Within PET-MAD-S 1.6 (machine-learned potential), AlSc₆YN₈ (Fm3̄m, cubic) is found to have a bulk modulus of 195 GPa.
ordered LuAl₀.₅Ga₀.₅O₃ (R3, rhombohedral) was studied in MACE-MPA-0 (machine-learned potential), where its bulk modulus equals 150 GPa.
Experiment gives Sn3N4 (Fd-3m) a bulk modulus of 158 GPa (powder, high-pressure X-ray diffraction in argon). beta-Sn3N4 (P63/m) was studied in r2SCAN meta-GGA, where its bulk modulus equals 126 GPa.
ordered Ba₀.₅Ca₀.₅SnO₃ (Fm3̄m, cubic) was studied in vdW-DF2, where its bulk modulus equals 113 GPa.